- Li7TaO6 in R3: HSE06, of the electrons alone, at long wavelengths birefringence 0.037, refractive index 1.767
- 3R beta-copper thiocyanate: r2SCAN meta-GGA electronic permittivity by r2SCAN 4.68
- Mn3CrSe6 in R-3, temperature: 300: r2SCAN meta-GGA (remark: without scattering by electrons or spins; metallic, and in good metals electrons carry most of the heat; the lattice part leaves out scattering by electrons, so may be too high) lattice thermal conductivity in its best direction at 300 K by the Boltzmann equation in r2SCAN 2.57 W/(m K), mean lattice thermal conductivity with one isotope of each element at 300 K by the Boltzmann equation in r2SCAN 2.13 W/(m K), lattice thermal conductivity along a at 300 K by the Boltzmann equation in r2SCAN 2.57 W/(m K), lattice thermal conductivity along b at 300 K by the Boltzmann equation in r2SCAN 2.57 W/(m K), lattice thermal conductivity along c at 300 K by the Boltzmann equation in r2SCAN 1.19 W/(m K)
- BeSiSb2 in I-42d: HSE06 hybrid DFT calculated band gap 0.95 eV
- LiV2F7 in C2/c: HSE06 hybrid DFT calculated band gap 3.32 eV
- BaSr2OsO6(O2) in P2/m: r2SCAN meta-GGA volume 13.8 Å³ per atom
- Tb3AuO6 in P-1: r²SCANh static permittivity 14.7
- Zr2As3Se in P4mm: phonons alone in r²SCAN, at 300 K mean free path of electrons at 300 K in r2SCAN 10.5 nm
- zirconium trisulphide in P21/m: rev-vdW-DF2 calculated band gap 1.05 eV [experiment: band gap = 2.0 eV (roughly, at an unstated temperature)]
- Sr2BiRhO6 in C2/m, gap: own, wavelength: 248, period: 100, width: 30, height: 150: r²SCAN with the gap of VASP's r²SCAN, with independent particles film's refractive index n at 248 nm 1.81, film's extinction coefficient k at 248 nm 1.12
- α-Bi2O2(SeO3) in Aem2: r2SCAN meta-GGA calculated Kane energy of the transition across the least direct gap 0.51 eV
- kagome-staircase manganese(II) orthovanadate: r2SCAN meta-GGA largest atomic moment 4.04 μB, magnetisation 0.00 T, lead of parallel spins over the best other order -33 meV per magnetic atom [experiment: ordered moment = 3.9 μB (for Mn, 3.04 K, neutron powder diffraction)]